Computed values

r2SCAN gives Sc3TiTa4C8 (space group R-3m) an E_f of -0.85 eV/atom.
r2SCAN predicts that Li7O3F (space group P-3m1) has a hole self-trapping energy of 1.00 eV and a single-particle level of the hole polaron measured from the VBM of 2.57 eV.
HSE06 predicts that TiGe2O6 (space group P42/mnm) has a computed direct gap E_g^dir of 3.27 eV and a computed E_g (with SOC) of 3.27 eV.
r2SCAN predicts that titanium fluoride (TiF2) (space group Pnma) has a K_0 of 30 GPa.
r2SCAN predicts that cobalt iron nitride (Co2FeN3) (space group Imm2) has a K_0 of 180 GPa.
r2SCAN predicts that sodalite-type LaB3C3 has a shear modulus μ of 215 GPa and a Young's modulus of 504 GPa.
r2SCAN gives MgPtO2(OH)2 (space group P21/c) an atomic volume of 8.4 Å³/atom.
r²SCAN+U predicts that yttrium silver manganese fluoride (YAg8Mn7F48) (space group P1) (remark: the magnetic order is undecided) has a magnetic moment of 0.19 μB per atom.
r²SCAN+rVV10 predicts that olivine-type Mg2SnSe4 has a computed bandgap of 1.83 eV.
r²SCAN+rVV10 gives EuMg3(BF4)8 (space group C2/m) (remark: the magnetic order is undecided) a highest magnetic moment on any atom of 6.78 μB, a magnetization of 0.16 T and an energy change from FM to the most stable non-FM ordering of 0.0 meV per magnetic atom.
r²SCAN+rVV10 predicts that PdRuSbTe3 (100) (space group Pm) has a surface energy γ of 0.73 J/m^2.
r2SCAN gives Ba2CaB6O12 (space group R-3) an atomic volume of 12.5 Å³/atom. Experiment gives Ba2CaB6O12 (R-3) a volume of 12.48 Å³/atom (diffraction).